First-principles data

According to r²SCAN+rVV10, K2Y2TeS6 (C2/m) has a calculated least direct gap with spin-orbit coupling of 2.44 eV.
At the DFT (r2SCAN) level, Li2YBiS4 (P2/m) shows a calculated least direct gap with spin-orbit coupling of 2.14 eV.
At the DFT (r2SCAN) level, Rb3TlIn2O6 (C2/m) shows a calculated least direct gap with spin-orbit coupling of 2.10 eV.
At the r²SCAN+rVV10 level, SnGe3Cl8 (P1) shows a calculated least direct gap with spin-orbit coupling of 3.18 eV.
According to DFT (r2SCAN), LaVO2(IO3)4·H2O (P2_1) has a calculated least direct gap with spin-orbit coupling of 3.12 eV.
At the DFT (r2SCAN) level, Ag2BiO3 (Pnn2) shows a calculated least direct gap with spin-orbit coupling of 0.93 eV. As measured, it has a band gap of 1.25 eV (orthorhombic Pnn2, ceramic, spectroscopic ellipsometry).
According to DFT (r2SCAN), TlAgPdF6 (P4_2nm) has a calculated least direct gap with spin-orbit coupling of 1.11 eV.
According to r²SCAN+rVV10, Ba3CeTh2As6 (C2/m) has a calculated least direct gap with spin-orbit coupling of 0.58 eV.
At the r²SCAN+rVV10 level, Li3TlTiS4 (P-43m) shows a calculated least direct gap with spin-orbit coupling of 2.84 eV.
At the r²SCAN+rVV10 level, BaCuTaSe4 (P21/m) shows a calculated least direct gap with spin-orbit coupling of 1.38 eV.
At the DFT (r2SCAN) level, In3Ta3O6(BO3)2 (P-62m) shows a calculated least direct gap with spin-orbit coupling of 1.81 eV.
At the DFT (r2SCAN) level, Zn2GaSbO6 (R3) shows a calculated least direct gap with spin-orbit coupling of 2.24 eV.
According to r²SCAN+rVV10, Bi2MoO4(TeO3)2 (C2/c) has a calculated least direct gap with spin-orbit coupling of 2.59 eV.
At the DFT (r2SCAN) level, KAsIF3 (P-1) shows a calculated least direct gap with spin-orbit coupling of 3.78 eV.
At the r²SCAN+rVV10 level, Cs8Sb2Po (Immm) shows a calculated least direct gap with spin-orbit coupling of 0.86 eV.
According to r²SCAN+rVV10, Li2PbSnI6 (R3) has a calculated least direct gap with spin-orbit coupling of 1.78 eV.
At the r²SCAN+rVV10 level, In3SbTe6 (P21/m) shows a calculated least direct gap with spin-orbit coupling of 0.31 eV.
At the DFT (r2SCAN) level, Rb3TlTe2O8 (P-3m1) shows a calculated least direct gap with spin-orbit coupling of 3.17 eV.
At the DFT (r2SCAN) level, YVRh2Bi2 (Pmn2_1) shows a calculated least direct gap with spin-orbit coupling of 0.62 eV.
At the r²SCAN+rVV10 level, CsHgTaCl6 (P312) shows a calculated least direct gap with spin-orbit coupling of 1.73 eV.
According to DFT (r2SCAN), LiCuSnS3 (P2_1/m) has a calculated least direct gap with spin-orbit coupling of 0.46 eV.
At the DFT (r2SCAN) level, CuReO4 (I4_1cd) shows a calculated least direct gap with spin-orbit coupling of 1.56 eV.
At the DFT (r2SCAN) level, RaRhF5 (Immm) shows a calculated least direct gap with spin-orbit coupling of 0.70 eV.
According to r²SCAN+rVV10, Rb4SnSiTe6 (P1) has a calculated least direct gap with spin-orbit coupling of 1.38 eV.